{"formula": "CaMgO₂", "sg": "Pmmn, No. 59", "xc": "vdW-DF-C09", "computed energy gap [eV]": 4.3}
{"formula": "SrMg2PAs", "sg": "P3m1", "xc": "LDA", "computed energy gap [eV]": 1.2}
{"formula": "MgCaSrPAs", "sg": "Cmc2₁, No. 36", "case": "1 GPa", "xc": "HSE", "computed energy gap [eV]": 1.8}
{"formula": "FeCoGa2", "sg": "C2/m", "xc": "HSE", "remark": "doubtful: it relaxed to a cell whose proportions differ from the given one's by over 8%", "computed energy gap [eV]": 0.0}
{"formula": "Ga₃NP₂", "sg": "I4̄m2, No. 119", "case": "ε = -3% along [001], all other strain components zero", "xc": "GLLB-SC", "computed energy gap [eV]": 1.2}
{"formula": "Bi₃AuFe", "sg": "P2₁/m, No. 11", "xc": "HISS", "computed energy gap [eV]": 0.0}
{"formula": "BaCsSbBr₆", "sg": "P312, No. 149", "xc": "DSH", "computed energy gap [eV]": 5.3}
{"formula": "Al₂InPSb₂", "sg": "P3m1, No. 156", "xc": "HSE", "computed energy gap [eV]": 0.3}
{"formula": "SnCuHf", "sg": "P6₃mc, No. 186", "case": "+2% strain applied along the [11̄00] axis", "xc": "LDA", "computed energy gap [eV]": 0.0}
{"formula": "Ga₃Os", "sg": "P4₂/mnm, No. 136", "case": "under biaxial strain of +2.4% in the (001) plane, other dimensions fixed", "xc": "LDA", "computed energy gap [eV]": 0.6}
{"formula": "Be₃HgS₂Te₂", "sg": "R3m, No. 160", "xc": "r²SCAN", "computed energy gap [eV]": 0.0}
{"formula": "RuPSe", "sg": "P2₁/c, No. 14", "case": "using the RuAsSe cell parameters", "xc": "GGA-PBEsol", "computed energy gap [eV]": 0.3}
{"formula": "In₃SiCN₃", "sg": "Pm, No. 6", "case": "using the Ga₃SiCN₃ cell parameters", "xc": "AM05", "computed energy gap [eV]": 1.9}
{"formula": "Zn4Pd2GaAl", "sg": "P-6m2", "xc": "r2SCAN-L", "computed energy gap [eV]": 0.0}
{"formula": "scheelite-type ScVO4", "sg": "I41/a", "case": "+0.75% biaxial strain in the (001) plane", "xc": "GW (G0W0 from r2SCAN)", "computed energy gap [eV]": 4.1, "experimental value": "unstrained ScVO4 (I41/amd): optical gap 3.49 eV (77 K, lowest band of the luminescence excitation spectrum)"}
{"formula": "Ga₂AlInTeSe₃", "sg": "Cm, No. 8", "case": "under biaxial strain of +1.6% in the (100) plane, other dimensions fixed", "xc": "B1WC", "computed energy gap [eV]": 1.2}
{"formula": "GaBiO₃", "sg": "Pcca, No. 54", "case": "+0.75% isotropic strain within the (010) plane", "xc": "B1WC", "computed energy gap [eV]": 3.0}
{"formula": "Ag₂SiSe₃", "sg": "P2₁/c, No. 14", "xc": "HSEsol+SOC", "computed energy gap [eV]": 1.6}
{"formula": "InSr₂NaBr₆", "sg": "R3, No. 146", "xc": "HSE", "computed energy gap [eV]": 4.2}
{"formula": "Fe₂P₂O₇", "sg": "C2/m, No. 12", "xc": "HSE", "remark": "doubtful: the run may have ended in a false, metastable or unconverged electronic or spin state", "computed energy gap [eV]": 1.0}
{"formula": "Sr₂Ba₂As₂O", "sg": "I4/mmm, No. 139", "case": "using the Ba₂Ca₂As₂O cell parameters", "xc": "r2SCAN0", "remark": "doubtful", "computed energy gap [eV]": 1.8}
{"formula": "WC-type RuB", "case": "-2% isotropic strain within the (101̄0) plane", "xc": "HSE", "computed energy gap [eV]": 0.0}
{"formula": "WMoO6", "sg": "R3m", "xc": "AM05", "computed energy gap [eV]": 2.2}
{"formula": "Li5CuO4", "sg": "C2/m", "xc": "GGA-PBEsol", "computed energy gap [eV]": 1.0}
{"formula": "Sn₃HgTe₃Se", "sg": "Amm2, No. 38", "xc": "HISS", "remark": "doubtful", "computed energy gap [eV]": 0.2}
{"formula": "GaBAs₂", "sg": "R3m, No. 160", "case": "under biaxial strain of +1% in the (101̄0) plane, other dimensions fixed", "xc": "LDA", "computed energy gap [eV]": 0.3}
{"formula": "HfSn₂GeN₄", "sg": "Cm, No. 8", "xc": "DD-RSH-CAM", "computed energy gap [eV]": 1.9}
{"formula": "V₂Hf₂CN₃", "sg": "Cmmm, No. 65", "xc": "HISS", "computed energy gap [eV]": 0.0}
{"formula": "CdRbP", "sg": "P4/nmm, No. 129", "case": "using the RbZnP cell parameters", "xc": "r²SCAN", "computed energy gap [eV]": 1.1}
{"formula": "AlMg₂LiSe₄", "sg": "I4̄, No. 82", "xc": "DD-RSH-CAM", "computed energy gap [eV]": 4.4}
{"formula": "BeZn3S2Se2", "sg": "R3m", "xc": "HSE", "computed energy gap [eV]": 3.0}
{"formula": "AlNaS₂", "sg": "R3̄m, No. 166", "xc": "B1WC", "computed energy gap [eV]": 2.0}